Simulation summary

Q: What does r²SCAN+rVV10 give for Cs₄B₂S₅ (Cm)?
A: The DOS effective mass m_d* of the conduction band is 0.80 mₑ, the electron effective density of states (Nc) at room temperature is 1.8e+19 cm⁻³, the gap to the next-higher conduction band is 0.99 eV, the m_h* is 3.2 mₑ, the hole density-of-states effective mass is 4.6 mₑ and the effective valence band density of states (300 K) is 2.5e+20 cm⁻³.

Q: What does r²SCAN shifted to the HSE06 gap give for Na3Al(HPO4)(PO4)(OH) (C2/m)?
A: The direct absorption onset at α = 1 μm⁻¹ is 7.94 eV, the calculated E_onset − E_g is 1.46 eV, the direct absorption onset at α = 10 μm⁻¹ is 8.53 eV, the optical absorption coefficient for vertical transitions at a wavelength of 589 nm is 0.00 per μm and the ideal PCE at 0.5 μm absorber thickness (direct transitions only) is 0.0 %.

Q: What does r²SCAN+rVV10 give for TaC₁₀N₂H₁₀Cl₄ (C2/m)?
A: The DOS effective mass m_d* of the conduction band is 6.6 mₑ, the electron effective density of states (Nc) at room temperature is 4.2e+20 cm⁻³, the E(next same-spin CB) − E(lowest CB) is 0.17 eV, the m_h* is 9.7 mₑ, the hole density-of-states effective mass is 6.2 mₑ and the effective valence band density of states (300 K) is 3.9e+20 cm⁻³.

Q: What does DFT (r2SCAN) give for Pt₃RhCo₄ (C2/m)?
A: The calculated band gap with SOC is 0.00 eV.

Task: estimate the hybrid DFT (HSE06) result for GaPaS4 (I41/amd).
Answer: calculated band gap E_g 1.80 eV

Q: What does DFT (r2SCAN) give for RbOH·H₂O (Cmc2₁)?
A: The valence-band separation E_v1 − E_v2 is 0.00 eV.

Q: What does DFT (r2SCAN) give for LaPdAl (P-62m)?
A: The average Bader volume of La is 22.2 Å3, the average Bader volume of Pd is 27.4 Å3 and the average Bader volume of Al is 16.5 Å3.

Q: What does DFT (r2SCAN) give for GaTa₅Ge₂ (I4/mcm)?
A: The L* (CIELAB colour) is 76, the color coordinate a* is 0.00, the color parameter b* is 4 and the chroma in the CIE L*a*b* colour space is 4.

Task: estimate the r²SCAN+rVV10 result for C₁₄H₁₂O₂Se (C2/c).
Answer: per-atom electron population of the occupied Se(4p) states 2.9 and occupied Se 4p band centre relative to the VBM -4.31 eV

Q: What does DFT (r2SCAN) give for NbZr₅ (Cmmm)?
A: The calculated band gap E_g is 0.00 eV.

Task: estimate the r²SCAN+rVV10 result for C₇H₁₁Cl₄N₂Sb (C2/c).
Answer: second-order elastic constant C46 1.0 GPa

Q: What does r²SCAN+rVV10 give for ordered CsMg₀.₅Cd₀.₅Br₃ (R3̄m)?
A: The DOS effective mass m_d* of the conduction band is 0.47 mₑ, the electron effective density of states (Nc) at room temperature is 8e+18 cm⁻³, the gap to the next-higher conduction band is 0.88 eV, the m_h* is 2.6 mₑ, the hole density-of-states effective mass is 2.3 mₑ and the effective valence band density of states (300 K) is 8.7e+19 cm⁻³.

Task: estimate the DFT (r2SCAN) result for Ag2InF5 (Cmcm).
Answer: energy above hull (E_hull) 59 meV per atom, cohesive energy of the solid 3.52 eV/atom and density ρ 5.11 g/cm^3

Q: What does DFT (r2SCAN) give for Zn₂AuAg₆ (C2/m)?
A: The worst-axis resistivity scaling figure of merit ρ_0 × λ is 12.9 ×10⁻¹⁶ Ω m².

Q: What does r²SCAN+rVV10 give for Cs2Hg3Ti2S8 (P-1)?
A: The per-atom electron population of the occupied Cs(5p) states is 6.0, the occupied Cs 5p band centre relative to the VBM is -7.43 eV, the per-atom electron population of the occupied Hg(5d) states is 9.9, the occupied Hg 5d band centre relative to the VBM is -6.37 eV, the per-atom electron population of the occupied Ti(3d) states is 2.7 and the occupied Ti 3d band centre relative to the VBM is -2.07 eV.

Q: What does DFT (r2SCAN) give for Zn₄Au₄Ag (I4/m)?
A: The electric field gradient V_zz at Ag is -5.19 ×10²¹ V/m², the Ag quadrupolar asymmetry parameter η_Q is 0.00, the electric field gradient V_zz at Zn is 3.34 ×10²¹ V/m², the Zn quadrupolar asymmetry parameter η_Q is 0.64, the absolute value of the nuclear quadrupole coupling constant of zinc is 9.84 MHz and the highest ν_NQR(Zn) is 2.76 MHz.

Task: estimate the DFT (r2SCAN) result for FrRu2O8 (R-3m).
Answer: σ_abs/V for a small spherical nanoparticle in water at λ = 400–700 nm 0.56 μm²/μm³ and σ_abs/V for a small spherical nanoparticle in water at λ = 700–1350 nm 0.07 μm²/μm³

Q: What does DFT (r2SCAN) give for Ga₄PdRh₂Y (R3̄m)?
A: The per-atom electron population of the occupied Y(4d) states is 2.1, the occupied Y 4d band center relative to the Fermi level is -2.22 eV, the per-atom electron population of the occupied Rh(4d) states is 8.4, the occupied Rh 4d band center relative to the Fermi level is -2.78 eV, the per-atom electron population of the occupied Pd(4d) states is 9.2 and the occupied Pd 4d band center relative to the Fermi level is -4.13 eV.

Q: What does DFT (r2SCAN) give for BaGaAlO4 (C2)?
A: The second-order elastic constant C46 is 1.6 GPa.

Task: estimate the DFT (r2SCAN) result for Ga₄V₂Zr (I4/mmm).
Answer: largest local spin moment inside an integration sphere 1.43 Bohr magnetons

Task: estimate the DFT (r2SCAN) result for Ga₂Mn₆N (P4/mmm) (remark: metallic, and in good metals electrons carry most of the heat).
Answer: K/μ 1.46, longitudinal acoustic velocity 5.05 km s⁻¹, shear sound velocity 3.02 km s⁻¹, Debye velocity 3.34 km s⁻¹, Debye temperature 417 K and theoretical minimum κ_L 1.1 W m⁻¹ K⁻¹

Task: estimate the DFT (r2SCAN) result for SnAg₃ (Fm3̄m).
Answer: L* (CIELAB colour) 84, color coordinate a* 0.00, color parameter b* -1 and chroma in the CIE L*a*b* colour space 1

Task: estimate the DFT (r2SCAN) result for Nb₄Na₂O₁₁ (R3̄c).
Answer: r2SCAN gap without SOC 3.17 eV
Measurements on Nb4Na2O11 (C2/c) find a band gap of 3.6 eV (powder).

Task: estimate the DFT (r2SCAN) result for antiperovskite Cr₃AsN.
Answer: spectral reflectance R(λ) at 450 nm 48 %, spectral reflectance R(λ) at 550 nm 49 %, spectral reflectance R(λ) at 633 nm 50 % and spectral reflectance R(λ) at 650 nm 51 %